First-principles data

formula; symmetry; system; experiment; functional; remark; result
Ba₆Al₄(B₆O₁₃)(B₆O₁₄)(BO₃)₂; #2; on the r2SCAN structure; -; PBE0; -; theoretical band gap 7.04 eV
chalcopyrite CuGaSe2; I-42d; -; cohesive energy = 3.456 eV per atom (heat of atomization); r2SCAN+rVV10; -; cohesive energy 3.70 eV per atom
diopside (CaMgSi2O6); C2/c; -; formation enthalpy = -3200.5 kJ/mol, or -3.3171 eV/atom (diopside, 298 K); r2SCAN+D4; -; formation energy -3.24 eV per atom
GdCd₄O(BO₃)₃; #8; -; -; r2SCAN+rVV10; -; "lattice constant a 7.906 Å; lattice constant b 15.638 Å; lattice constant c 3.515 Å; cell angle β 99.96 degrees"
terbium manganite; #62; -; highest zone-centre phonon = 644.4 cm⁻¹ (orthorhombic perovskite, single crystal, 300 K, far-infrared reflectivity); PBE0; without LO-TO splitting; highest zone-center phonon 682 cm⁻¹
rhombohedral Bi2Te3; R-3m; -; bulk modulus = 28.1 GPa (powder, equation-of-state fit below 3.2 GPa); r²SCAN; -; bulk modulus 18 GPa
wurtzite gallium(III) nitride; #186; -; bulk modulus = 188 GPa (hexagonal); r2SCANh; -; bulk modulus 204 GPa
chalcopyrite copper aluminum telluride; -; -; -; r²SCAN; -; volume 27.6 Å³ per atom
antifluorite magnesium germanide; #225; -; formation enthalpy = -115 kJ/mol, or -0.398 eV/atom; MS2; -; formation energy -0.27 eV per atom
half-Heusler DyNiSb; -; -; a = 6.298 Å (MgAgAs type (half-Heusler)); revPBE; -; lattice constant a 6.397 Å
hexagonal lithium iodate; -; -; static permittivity = 6.6 (for longitudinal-wave transducer element); HSE06+D3; -; static dielectric constant 7.7
C49 zirconium disilicide; -; -; formation enthalpy = -151 kJ/mol (C49, 298 K); optB88-vdW; -; formation energy -0.59 eV per atom
thallium tantalum sulfide (TlTaS₃); #62; -; volume = 22.97 Å³/atom (diffraction); LAK; -; volume 25.2 Å³ per atom
zircon-type yttrium arsenate; #141; -; a = 7.039, c = 6.272 Å (chernovite, single crystal); r2SCANh; -; "lattice constant a 7.052 Å; lattice constant c 6.281 Å"
Sc-Au compound ScAu₂; #139; -; formation enthalpy = -250.2 kJ/mol (high-temperature direct synthesis calorimetry); PET-OMATPES (a learned potential that was trained on r2SCAN), at its own relaxed structure and not DFT's; -; formation energy -0.87 eV per atom
barium samarium copper oxide (BaSm₂CuO₅); #62; on the r2SCAN+rVV10 structure; -; HSE; on the structure from r²SCAN+rVV10, of the electrons alone, at long wavelengths; "refractive index 2.08; birefringence 0.0651"
triiron aluminide; #225; -; saturation moment per atom = 1.3 μB; r2SCANh; -; magnetic moment 2.03 μB per atom
chalcopyrite silver aluminum diselenide; #122; -; a = 5.968, c = 10.77 Å (chalcopyrite, 298 K); AM05; -; "lattice constant a 5.929 Å; lattice constant c 11.058 Å"
cubic tricobalt tetraoxide; -; -; -; r2SCAN+U, harmonic; with Born charges and ε∞ in PBEsol+U; highest phonon at Γ with LO-TO splitting 711 cm⁻¹
1T-NiTe2; P-3m1; -; a = 3.869, c = 5.308 Å (melonite, cadmium iodide type); optB86b-vdW; -; "lattice constant a 3.866 Å; lattice constant c 5.235 Å"
cooperite (platinum monosulfide); -; -; a = 3.47, c = 6.11 Å (cooperite, 298 K, X-ray diffraction); HSE; -; "lattice constant a 3.507 Å; lattice constant c 6.058 Å"
spinel FeV₂O₄; -; -; saturation moment per atom = 0.279 μB (spinel); BLYP; -; magnetic moment 0.00 μB per atom
gadolinium hexaboride; #221; -; Young's modulus = 209 GPa (polycrystal, 96.7% dense), C11 = 467 GPa (single crystal, 200 K, ultrasonic), C12 = 51 GPa (single crystal, 200 K, ultrasonic); revPBE+D3; -; "isotropic shear modulus 102 GPa; isotropic Young's modulus 257 GPa; isotropic Poisson's ratio 0.257; elastic constant C11 489 GPa; elastic constant C12 19.2 GPa; elastic constant C13 19.2 GPa"
tetragonal diplatinum silicide; -; -; a = 3.93, c = 5.92 Å (ZrH2 type); r²SCAN; -; "lattice constant a 3.953 Å; lattice constant c 5.950 Å"
paratellurite (tellurium dioxide); -; -; electronic permittivity = 5.38 (alpha, tetragonal paratellurite, single crystal, along c, 300 K, FT-IR reflectance); HSEsol; -; electronic permittivity 4.82
layered LiVO2; R-3m; -; -; PBE0; -; spin moment of V 1.49 μB
rutile stannic oxide; #136; -; shear modulus = 101.7 GPa, Young's modulus = 262 GPa (single crystal, Voigt-Reuss-Hill average of ultrasonic elastic constants), Poisson's ratio = 0.29 (single crystal, Voigt-Reuss-Hill average of ultrasonic elastic constants), C11 = 261.7 GPa (cassiterite (rutile structure), 298 K), C12 = 177 GPa (single crystal, ultrasonic pulse superposition), C13 = 155.5 GPa (single crystal); vdW-DF3-opt2; -; "isotropic shear modulus 86.5 GPa; isotropic Young's modulus 225 GPa; isotropic Poisson's ratio 0.298; elastic constant C11 224 GPa; elastic constant C12 159 GPa; elastic constant C13 136 GPa"
BaMn2As2; I4/mmm; on the r2SCAN structure; band gap = 0.86 eV (single crystal, infrared transmission); HSE; -; theoretical band gap 1.05 eV
rocksalt vanadium mononitride; #225; -; -; r2SCAN+D4; in its own antiferromagnetic order; magnetic moment 0.00 μB per atom
neodymium dititanate; #4; -; -; PBE0; 4f levels left out; theoretical band gap 5.38 eV
tetragonal thallium monosulfide; #140; -; band gap = 0.9 eV; r2SCAN+D4; -; theoretical band gap 0.93 eV
NbFeSb; F-43m; -; -; PBE0; -; "elastic constant C33 373 GPa; elastic constant C44 74.1 GPa; elastic constant C66 74.1 GPa"